DFT results

With r²SCAN+rVV10, we obtain for gamma-NaAsSe2 (Pc) a dE_g/dP of -123 meV/GPa, a calculated band-gap deformation potential dE_g/d ln V of 2.57 eV, a calculated direct-gap volume deformation potential aV of 2.57 eV and an inverse volume compressibility of 21.0 GPa. Calculations on the silver bismuth zirconium sulfide AgBiZrS4 (Imma, orthorhombic) with r²SCAN yield a dE_g/dP of -61.1 meV/GPa, a calculated band-gap deformation potential dE_g/d ln V of 3.86 eV, a calculated direct-gap volume deformation potential aV of 3.94 eV and an inverse volume compressibility of 63.1 GPa. With r²SCAN, we obtain for the scandium gallium sulfide ScGaS3 (Pnma, orthorhombic) a dE_g/dP of 16.3 meV/GPa, a calculated band-gap deformation potential dE_g/d ln V of -0.59 eV, a calculated direct-gap volume deformation potential aV of 1.03 eV and an inverse volume compressibility of 36.1 GPa. Calculations on O9 Rb2 Si4 (P6_3/m, hexagonal) with r²SCAN yield a dE_g/dP of 71.8 meV/GPa, a calculated band-gap deformation potential dE_g/d ln V of -7.05 eV, a calculated direct-gap volume deformation potential aV of -6.54 eV and an inverse volume compressibility of 98.2 GPa. Calculations on Ba2SiO4 (P21/m) with r²SCAN yield a dE_g/dP of 246 meV/GPa, a calculated band-gap deformation potential dE_g/d ln V of -6.90 eV, a calculated direct-gap volume deformation potential aV of -7.41 eV and an inverse volume compressibility of 28.0 GPa. With r²SCAN, we obtain for B2 Ba1 C2 (I4/mcm, tetragonal) a dE_g/dP of -14.8 meV/GPa, a calculated band-gap deformation potential dE_g/d ln V of 1.70 eV, a calculated direct-gap volume deformation potential aV of 0.17 eV and an inverse volume compressibility of 115 GPa. With r²SCAN, we obtain for Ag6Mo2O7ClF3 (P3m1) a dE_g/dP of -1.9 meV/GPa, a calculated band-gap deformation potential dE_g/d ln V of 0.13 eV and an inverse volume compressibility of 69.8 GPa. Calculations on As1 F7 Hg1 (P2_1/c, monoclinic) with r²SCAN+rVV10 yield a dE_g/dP of -10.0 meV/GPa, a calculated band-gap deformation potential dE_g/d ln V of 0.12 eV, a calculated direct-gap volume deformation potential aV of -0.27 eV and an inverse volume compressibility of 12.4 GPa. With r²SCAN, we obtain for C2 Na1 O6 Rh1 (R-3, rhombohedral) a dE_g/dP of 9.6 meV/GPa, a calculated band-gap deformation potential dE_g/d ln V of -0.65 eV, a calculated direct-gap volume deformation potential aV of -0.93 eV and an inverse volume compressibility of 67.5 GPa. With r²SCAN+U, we obtain for the sodium iron fluoride NaFe2F6 (P4_2nm, tetragonal) a dE_g/dP of -23.2 meV/GPa, a calculated band-gap deformation potential dE_g/d ln V of 1.86 eV, a calculated direct-gap volume deformation potential aV of 2.69 eV, a d ln M/d ln V of 0.06 and an inverse volume compressibility of 80.3 GPa. Calculations on BaAl2O(BO3)2 (R32) with r²SCAN yield a dE_g/dP of 35.9 meV/GPa, a calculated band-gap deformation potential dE_g/d ln V of -3.48 eV and an inverse volume compressibility of 96.8 GPa. With r²SCAN+rVV10, we obtain for the silver indium aluminum telluride AgIn4AlTe8 (P-42m, tetragonal) a dE_g/dP of 75.7 meV/GPa, a calculated band-gap deformation potential dE_g/d ln V of -2.25 eV, a calculated direct-gap volume deformation potential aV of -1.33 eV and an inverse volume compressibility of 29.7 GPa. With r²SCAN+rVV10, we obtain for NbS3 (niobium trisulfide) (P2_1/c, monoclinic) a dE_g/dP of -55.8 meV/GPa, a calculated band-gap deformation potential dE_g/d ln V of 2.20 eV, a calculated direct-gap volume deformation potential aV of 1.78 eV and an inverse volume compressibility of 39.4 GPa. With r²SCAN, we obtain for Ir2S3 (R-3c) a dE_g/dP of 6.4 meV/GPa, a calculated band-gap deformation potential dE_g/d ln V of -1.15 eV, a calculated direct-gap volume deformation potential aV of -1.53 eV and an inverse volume compressibility of 179 GPa. Calculations on LiBiF4 (I41/a) with r²SCAN yield a dE_g/dP of 15.0 meV/GPa, a calculated band-gap deformation potential dE_g/d ln V of -1.16 eV, a calculated direct-gap volume deformation potential aV of -0.83 eV and an inverse volume compressibility of 77.3 GPa. Calculations on ordered BaSe0.75S0.25 (R-3m, rhombohedral) with r²SCAN+rVV10 yield a dE_g/dP of -37.6 meV/GPa, a calculated band-gap deformation potential dE_g/d ln V of 1.58 eV, a calculated direct-gap volume deformation potential aV of 2.04 eV and an inverse volume compressibility of 42.1 GPa. With r²SCAN+rVV10, we obtain for CuC10N3H9Cl2 (C2, monoclinic) a dE_g/dP of -40.9 meV/GPa, a calculated band-gap deformation potential dE_g/d ln V of 0.57 eV, a calculated direct-gap volume deformation potential aV of 0.86 eV and an inverse volume compressibility of 13.8 GPa. Calculations on In2AsP (P-4m2) with r²SCAN+rVV10 yield a dE_g/dP of 85.1 meV/GPa, a calculated band-gap deformation potential dE_g/d ln V of -5.56 eV, a calculated direct-gap volume deformation potential aV of -5.56 eV and an inverse volume compressibility of 65.3 GPa. With r²SCAN+rVV10, we obtain for C14H10F2N2 (P2_1/c, monoclinic) a dE_g/dP of -126 meV/GPa, a calculated band-gap deformation potential dE_g/d ln V of 1.55 eV, a calculated direct-gap volume deformation potential aV of 1.55 eV and an inverse volume compressibility of 12.2 GPa. With r²SCAN, we obtain for BaMgP2O7 (barium magnesium pyrophosphate) (P2_1/c, monoclinic) a dE_g/dP of 75.7 meV/GPa, a calculated band-gap deformation potential dE_g/d ln V of -4.48 eV, a calculated direct-gap volume deformation potential aV of -4.48 eV and an inverse volume compressibility of 59.1 GPa. Calculations on PdSeO3 (Pnma) with r²SCAN yield a dE_g/dP of 3.5 meV/GPa, a calculated band-gap deformation potential dE_g/d ln V of -0.10 eV, a calculated direct-gap volume deformation potential aV of -2.05 eV and an inverse volume compressibility of 29.7 GPa. With r²SCAN+rVV10, we obtain for Ba2HOBr (P3m1) a dE_g/dP of 5.1 meV/GPa, a calculated band-gap deformation potential dE_g/d ln V of -0.20 eV, a calculated direct-gap volume deformation potential aV of -0.09 eV and an inverse volume compressibility of 39.0 GPa. With r²SCAN, we obtain for Cu1 Dy3 Ge1 S7 (P6_3, hexagonal) (remark: 4f levels left out) a dE_g/dP of 24.0 meV/GPa, a calculated band-gap deformation potential dE_g/d ln V of -1.56 eV, a calculated direct-gap volume deformation potential aV of -1.60 eV and an inverse volume compressibility of 64.8 GPa. Calculations on FeN (iron mononitride) (F-43m, cubic) with r²SCAN yield a dE_g/dP of -24.0 meV/GPa, a calculated band-gap deformation potential dE_g/d ln V of 4.03 eV, a calculated direct-gap volume deformation potential aV of 3.10 eV, a d ln M/d ln V of 0.62 and an inverse volume compressibility of 168 GPa. Measurements on FeN (P63/mmc) find a bulk modulus of 198 GPa (synchrotron powder XRD in a diamond anvil cell).